Simulation summary

At the DD-RSH-CAM level, Pb$_{\mathrm{Na}}$ in VNaO$_2$F$_2$ in P2$_1$, No. 4 (substitution level 1/4) (remark: doubtful: the result may have an error that comes from the set-up or the analysis) shows a calculated largest spacing between adjacent energy levels near the Fermi level of 0.621 eV.
At the HSE06 hybrid DFT level, Cd$_{\mathrm{Zn}}^{0}$ (site 1 of 5) in ordered Cd$_{0.375}$Zn$_{0.625}$Se in Pmm2, No. 25 (periodic cell with 32 atoms) shows a calculated largest spacing between adjacent energy levels near the Fermi level of 1.907 eV and a calculated HOMO-LUMO energy gap ΔE$_{HL}$ of 1.907 eV.
According to B1WC, Sc$_{\mathrm{Ge}}$ in half-Heusler PtTiGe (substitution level 1/8) has a calculated largest spacing between adjacent energy levels near the Fermi level of 0.750 eV, a calculated HOMO-LUMO energy gap ΔE$_{HL}$ of 0.000 eV, a total magnetization of the cell of 1 Bohr magnetons and a maximum site-projected spin moment of 0.379 Bohr magnetons.
According to HSE06 hybrid DFT, V$_{\mathrm{In}}^{0}$ (site 2 of 2) in ordered In$_{0.6}$Ga$_{0.4}$P in C2, No. 5 (periodic cell with 30 atoms) has a calculated largest spacing between adjacent energy levels near the Fermi level of 0.924 eV, a calculated HOMO-LUMO energy gap ΔE$_{HL}$ of 0.268 eV, a total magnetization of the cell of 3 Bohr magnetons and a maximum site-projected spin moment of 0.439 Bohr magnetons.
At the HSE06+D3(BJ) level, Rh$_{\mathrm{S}}$ (site 2 of 3) in TiS$_3$ in P2$_1$/m, No. 11 (substitution level 1/24) shows a calculated largest spacing between adjacent energy levels near the Fermi level of 0.379 eV, a calculated HOMO-LUMO energy gap ΔE$_{HL}$ of 0.379 eV, a total magnetization of the cell of 1 Bohr magnetons and a maximum site-projected spin moment of 0.772 Bohr magnetons. Measurements on undoped TiS3 (P21/m) find a band gap of 1.3 eV.
At the HSE06 hybrid DFT level, CdAs$_2$ in I4$_1$22, No. 98 shows a calculated largest spacing between adjacent energy levels near the Fermi level of 0.942 eV and a calculated HOMO-LUMO energy gap ΔE$_{HL}$ of 0.942 eV. Measurements on it find a band gap of 1.0 eV (298 K).
At the DFT (PBEsol) level, Te$_{\mathrm{Si}}$ (site 1 of 2) in SiO$_2$ in C2/c, No. 15 (substitution level 1/12) shows a calculated largest spacing between adjacent energy levels near the Fermi level of 3.903 eV and a calculated HOMO-LUMO energy gap ΔE$_{HL}$ of 3.903 eV. As measured, undoped SiO2 (amorphous, fused silica) has a band gap of 9.0 eV (298 K).
At the r2SCAN meta-GGA level, Ti substituting for Al (next to 2 As and 2 P) in Al3PAs2 in Imm2 (1 in 15) shows a calculated largest spacing between adjacent energy levels near the Fermi level of 0.859 eV and a calculated HOMO-LUMO energy gap ΔE$_{HL}$ of 0.502 eV.
At the HSE06 hybrid DFT level, InCuSi$_2$O$_6$ in R3, No. 146 (remark: doubtful) shows a calculated largest spacing between adjacent energy levels near the Fermi level of 2.112 eV.
According to HSE06 hybrid DFT, Si$_{\mathrm{V}}$ in V$_2$MgSr$_3$O$_9$ in P$\bar{3}$m1, No. 164 (substitution level 1/6) has a calculated largest spacing between adjacent energy levels near the Fermi level of 1.637 eV, a calculated HOMO-LUMO energy gap ΔE$_{HL}$ of 0.658 eV, a total magnetization of the cell of 1 Bohr magnetons and a maximum site-projected spin moment of 0.161 Bohr magnetons.
At the optPBE-vdW level, Se$_{\mathrm{S}}^{0}$ in ordered CdS$_{0.25}$Se$_{0.75}$ in Amm2, No. 38 (periodic cell with 32 atoms) shows a calculated largest spacing between adjacent energy levels near the Fermi level of 0.579 eV and a calculated HOMO-LUMO energy gap ΔE$_{HL}$ of 0.579 eV.
According to HSE06 hybrid DFT, Cd$_{\mathrm{In}}$ (site 1 of 2) in ordered In$_{0.5}$Ga$_{0.5}$As in Pmm2, No. 25 (substitution level 1/6) has a calculated largest spacing between adjacent energy levels near the Fermi level of 0.376 eV and a calculated HOMO-LUMO energy gap ΔE$_{HL}$ of 0.000 eV. When In0.5Ga0.5As (alloy) is measured, the band gap is 0.8 eV (polycrystal, 100 K, direct, n = 5e16 to 2.5e18 cm-3, photoconductivity).
According to evGW@r²SCAN, Ga$_6$PAs$_5$ in R3, No. 146 has a calculated largest spacing between adjacent energy levels near the Fermi level of 1.727 eV and a calculated HOMO-LUMO energy gap ΔE$_{HL}$ of 1.727 eV.
According to HSE06+D3(BJ), Sb$_{\mathrm{S}}$ (site 3 of 3) in ordered W$_{0.5}$Mo$_{0.5}$S$_{1.5}$Se$_{0.5}$ in Pmc2$_1$, No. 26 (substitution level 1/12) has a calculated largest spacing between adjacent energy levels near the Fermi level of 0.923 eV, a calculated HOMO-LUMO energy gap ΔE$_{HL}$ of 0.115 eV, a total magnetization of the cell of 1 Bohr magnetons and a maximum site-projected spin moment of 0.154 Bohr magnetons.
At the HSE06 hybrid DFT level, a neutral Ar interstitial in Cs3RbAg2Bi2 in Pm (32-atom cell) shows a calculated largest spacing between adjacent energy levels near the Fermi level of 1.290 eV and a calculated HOMO-LUMO energy gap ΔE$_{HL}$ of 1.290 eV.
According to RS-DDH, AgNaF$_4$ in Fmmm, No. 69 (remark: doubtful) has a calculated largest spacing between adjacent energy levels near the Fermi level of 4.974 eV.
According to HSE06 hybrid DFT, P$_{\mathrm{Sn}}$ in TiSn$_2$O$_4$ in P4$_2$/mbc, No. 135 (substitution level 1/8) (remark: doubtful: the cells may be in different spin or electronic states, so their differences needn't come from the stated change) has a calculated largest spacing between adjacent energy levels near the Fermi level of 0.503 eV, a total magnetization of the cell of 0.000 Bohr magnetons and a maximum site-projected spin moment of 0.227 Bohr magnetons. In the lab, undoped TiSn2O4 (P42/mbc) shows a band gap of 1.5 eV (powder, surface photovoltage spectroscopy).
According to r2SCAN meta-GGA, P$_{\mathrm{Te}}$ (next to 6 Pb) in CdPb$_2$SeTe$_2$ in P3m1, No. 156 (substitution level 1/8) has a calculated largest spacing between adjacent energy levels near the Fermi level of 0.372 eV and a calculated HOMO-LUMO energy gap ΔE$_{HL}$ of 0.000 eV.
At the r2SCAN meta-GGA level, Y$_{\mathrm{Sc}}^{0}$ in ScYAs$_2$O$_8$ in I$\bar{4}$m2, No. 119 (periodic cell with 48 atoms) shows a calculated largest spacing between adjacent energy levels near the Fermi level of 4.790 eV and a calculated HOMO-LUMO energy gap ΔE$_{HL}$ of 4.790 eV.
According to r²SCANh, Se$_{\mathrm{Br}}$ in NaIBr$_2$ in P6$_3$/mmc, No. 194 (substitution level 1/16) has a calculated largest spacing between adjacent energy levels near the Fermi level of 1.394 eV, a calculated HOMO-LUMO energy gap ΔE$_{HL}$ of 0.000 eV, a total magnetization of the cell of 1 Bohr magnetons and a maximum site-projected spin moment of 0.311 Bohr magnetons.
At the optB86b-vdW level, Br$_{\mathrm{O}}$ (site 1 of 2) in NiB$_2$O$_4$ in C2/c, No. 15 (3.12% Br-doped) (remark: not the ground state) shows a calculated largest spacing between adjacent energy levels near the Fermi level of 0.659 eV and a calculated HOMO-LUMO energy gap ΔE$_{HL}$ of 0.017 eV.
According to HSE06 hybrid DFT, Hf$_{\mathrm{Cd}}$ in CdSe in Fm$\bar{3}$m, No. 225 (6.25% Hf-doped) has a calculated largest spacing between adjacent energy levels near the Fermi level of 0.403 eV and a calculated HOMO-LUMO energy gap ΔE$_{HL}$ of 0.000 eV. When undoped CdSe (phase not stated) is measured, the band gap is 1.67 eV (300 K, direct; zincblende and wurtzite not distinguished).
At the revPBE0 level, NaC$_2$O$_2$ in P2$_1$/c, No. 14 shows a calculated largest spacing between adjacent energy levels near the Fermi level of 4.866 eV and a calculated HOMO-LUMO energy gap ΔE$_{HL}$ of 4.866 eV.
At the DFT-LDA level, Mg2PN3 in Cmc21 shows a calculated largest spacing between adjacent energy levels near the Fermi level of 3.728 eV and a calculated HOMO-LUMO energy gap ΔE$_{HL}$ of 3.728 eV. Experiment gives Mg2PN3 (Cmc21) a band gap of 5.3 eV (powder, N K-edge X-ray emission and absorption spectroscopy).